Calculated properties

Calculations on zinc-blende BP [F4̄3m, #216] (-0.8% uniaxial strain along [001]) with PET-MAD-S 1.6 (machine-learned potential) (remark: without LO-TO splitting) yield a highest-frequency Γ mode without LO–TO splitting of 809 cm^-1. In experiments on unstrained BP (zinc blende, F-43m), the highest zone-centre phonon is 794 cm⁻¹ (300 K, Raman scattering).

With GGA-PBEsol, we obtain for tetragonal Pd₂PtAl₃ [P4/mmm, #123] a near-Fermi-level density of states (DOS, window half-width ≈ 0.2 eV) of 0.322 states/eV per atom, a Voigt–Reuss–Hill shear modulus of 53.05 GPa, a Hill Young's modulus EH of 144.9 GPa, a stiffness matrix element C11 of 209.3 GPa, a stiffness matrix element C12 of 169.6 GPa and a stiffness matrix element C13 of 161.6 GPa.

With r²SCAN+D3(BJ), we obtain for trigonal Pt₃TeSSe₄ [P3m1, #156] (-1% biaxial strain in the (0001) plane) a volume per atom of 21.2 Å3/atom.

With AM05, we obtain for tetragonal Sr₂AlO₃H [I4mm, #107] a conduction-band effective mass of 1.53 m0.

With mBEEF, we obtain for CaLaRu2Sn2 [P4mm] a formation energy from the elements of -0.55 eV per atom.

With HSE06 hybrid DFT, we obtain for cubic TiAuZnAl [F4̄3m, #216] a volume per atom of 15.9 Å3/atom.

Calculations on monoclinic ordered InSn₀.₅Ge₀.₅Te₂ [P2/m, #10] with HSE06 hybrid DFT yield a near-Fermi-level density of states (DOS, window half-width ≈ 0.2 eV) of 0.374 states/eV per atom, a Voigt–Reuss–Hill shear modulus of 18.66 GPa, a Hill Young's modulus EH of 49.43 GPa, a Poisson's ratio νH in the Hill approximation of 0.324, a polycrystalline longitudinal sound velocity of 3.316 km s⁻¹ and a S-wave velocity of the polycrystalline material of 1.691 km s⁻¹.

Calculations on tetragonal La₂YGa [P4/mmm, #123] (on the lattice of La2YSn) with r²SCAN+SOC (remark: doubtful) yield a near-Fermi-level density of states (DOS, window half-width ≈ 0.2 eV) of 0.978 states/eV per atom.

Calculations on trigonal Mg₅ZnTe₆ [P3̄1m, #162] (-1% uniaxial strain along [0001]) with r²SCAN+rVV10 yield an E(ε) − E(0) of 0.726 meV atom⁻¹ and an applied uniaxial stress (σ > 0 for tension) of -0.905 GPa.

With evGW0@PBEsol, we obtain for N2O [Pnma] (at 1 GPa) a theoretical minimum direct band gap of 10.91 eV.

With rev-vdW-DF2, we obtain for hexagonal BN [P6̄m2, #187] a volume per atom of 8.8 Å3/atom. Measurements on BN (F-43m) find a volume of 5.91 Å³/atom (diffraction).

With r2SCAN meta-GGA, we obtain for monoclinic CdSbS₂Br [C2/m, #12] a lowest optical phonon frequency at Γ (imaginary shown as negative) of 29.30 cm^-1, a ⟨ε∞⟩ of 7.241 and a directionally averaged long-wavelength refractive index of 2.691.

With r2SCAN meta-GGA, we obtain for orthorhombic ordered Ba₀.₅Sr₂.₅SiO₅ [Fmm2, #42] (-3.6% biaxial strain in the (001) plane) an a of 9.471 Å, a length of lattice vector b of 10.46 Å, a length of lattice vector c of 10.33 Å, a crystallographic density Dx of 5.138 g/cm^3, an avg. NN distance rNN of 2.003 Å and a shortest Si–X distance (X in the first shell) of 1.620 Å.

Calculations on cubic HfPdAgGa [F4̄3m, #216] with GGA-PBEsol yield a formation energy from the elements of -0.43 eV per atom.

Calculations on trigonal Zr₂TiS₂Se₄ [P3m1, #156] with HSE06+D3(BJ) yield a volume per atom of 21.8 Å3/atom.

Calculations on trigonal Zr₆CO₂ [P3̄1m, #162] with MACE-MPA-0 (machine-learned potential) yield a bulk modulus K of 164 GPa.

With r2SCAN meta-GGA, we obtain for tetragonal ordered Hf₀.₅Ti₀.₅SiS₄ [I4̄m2, #119] (-2.25% uniaxial strain along [100]) a volume per atom of 19.9 Å3/atom.

Calculations on B1 ScSe (+2% biaxial strain in the (001) plane) with GGA-PBEsol yield a lowest optical phonon frequency at Γ (imaginary shown as negative) of 214.7 cm^-1.

Calculations on cubic ordered In₀.₂₅Al₀.₇₅Sb [P4̄3m, #215] (at 1 GPa) with GGA-PBEsol yield a theoretical minimum direct band gap of 0.903 eV.

With HISS+SOC, we obtain for L12 Pt3Pb [Pm-3m] a volume per atom of 16.7 Å3/atom. In experiments on it, the volume is 16.71 Å³/atom (diffraction).

Calculations on trigonal Nb₂Ru [P3̄m1, #164] (at 8 GPa) with r2SCAN meta-GGA yield a volume per atom of 15.8 Å3/atom.

With HSE06 hybrid DFT, we obtain for tetragonal Ti₃Ir₂Pt [P4/mmm, #123] (+2.4% biaxial strain in the (001) plane) a theoretical Eg of 0.00 eV.

With GGA-PBEsol, we obtain for triclinic BaPtS₆ [P1̄, #2] a Debye characteristic temperature from elastic data of 178.8 K.

With GGA-PBEsol, we obtain for orthorhombic Ta₂HfC₃ [Immm, #71] a bulk modulus K of 313 GPa.